Computed values

Aurivillius-phase BaBi2Ta2O9 (space group I4/mmm, no. 139)
functional: r2SCAN
cell length a: 3.941 Å
unit-cell edge length c: 24.80 Å
D_calc: 9.151 g/cm3
nearest-neighbor distance averaged over all atoms: 2.117 Å
experiment: a = 3.926, c = 25.587 Å (diffraction)

CSe2 (space group Pa-3, no. 205), 1 GPa
functional: r²SCAN+rVV10
cell length a: 6.849 Å
D_calc: 3.514 g/cm3
nearest-neighbor distance averaged over all atoms: 1.691 Å
distance from carbon to the closest atom in its first coordination shell: 1.691 Å
longest center-to-vertex distance in the C coordination polyhedron: 1.691 Å
relative change in volume ΔV/V0: -8.810 %

BaCaMnO4 (space group I4mm, no. 107), uniaxially strained by +0.5% along [001]
functional: HSE06
cell length a: 3.794 Å
unit-cell edge length c: 12.89 Å
D_calc: 5.306 g/cm3
nearest-neighbor distance averaged over all atoms: 2.074 Å
distance from calcium to the closest atom in its first coordination shell: 2.441 Å
longest center-to-vertex distance in the Ca coordination polyhedron: 2.904 Å

K2BaMnV2O8 (space group P-3m1)
functional: HSE06
cell length a: 5.727 Å
unit-cell edge length c: 7.382 Å
D_calc: 3.962 g/cm3
nearest-neighbor distance averaged over all atoms: 1.939 Å
experiment: a = 5.734, c = 7.386 Å (293 K, diffraction)

SOBr2 (space group P21/m, no. 11)
functional: r²SCAN+D3(BJ)
cell length a: 4.218 Å
cell length b: 11.63 Å
unit-cell edge length c: 4.351 Å
D_calc: 3.249 g/cm3
nearest-neighbor distance averaged over all atoms: 1.869 Å
cell angle beta (conventional cell): 95.48 deg

double perovskite Ba2MgUO6, biaxial ε∥ = +3%, (111) plane
functional: r2SCAN
cell length a: 8.510 Å
D_calc: 6.832 g/cm3
nearest-neighbor distance averaged over all atoms: 2.272 Å
distance from barium to the closest atom in its first coordination shell: 2.943 Å
longest center-to-vertex distance in the Ba coordination polyhedron: 3.056 Å
out-of-plane strain ε⊥ for the (111) orientation: -1.818 %
experiment: unstrained Ba2MgUO6 (Fm-3m): a = 8.381 Å (experimental value quoted from Galasso)

Ba4Ni (space group Pm-3m, no. 221)
functional: r2SCAN
cell length a: 6.332 Å
D_calc: 3.977 g/cm3
nearest-neighbor distance averaged over all atoms: 3.428 Å

KPdAu3C6N6 (space group P312, no. 149)
functional: r2SCAN
cell length a: 6.699 Å
unit-cell edge length c: 8.054 Å
D_calc: 4.735 g/cm3
nearest-neighbor distance averaged over all atoms: 1.469 Å

MnCr2GeSe6 (space group R3, no. 146)
functional: r2SCAN
cell length a: 6.476 Å
unit-cell edge length c: 17.32 Å
D_calc: 5.585 g/cm3
nearest-neighbor distance averaged over all atoms: 2.533 Å

BeCu2GeTe4 (space group I-4)
functional: HSE06
cell length a: 5.942 Å
unit-cell edge length c: 11.62 Å
D_calc: 5.821 g/cm3
nearest-neighbor distance averaged over all atoms: 2.499 Å

Nb2MoTe6 (space group C2/m), +0.5% biaxial strain in the (100) plane
functional: r²SCAN+D3(BJ)
cell length a: 17.49 Å
cell length b: 3.653 Å
unit-cell edge length c: 8.119 Å
D_calc: 7.209 g/cm3
nearest-neighbor distance averaged over all atoms: 2.724 Å
distance from niobium to the closest atom in its first coordination shell: 2.648 Å

NaLiScSbS4 (space group P2/m)
functional: HSE06
cell length a: 6.723 Å
cell length b: 3.806 Å
unit-cell edge length c: 6.688 Å
D_calc: 3.336 g/cm3
nearest-neighbor distance averaged over all atoms: 2.660 Å
cell angle beta (conventional cell): 109.1 deg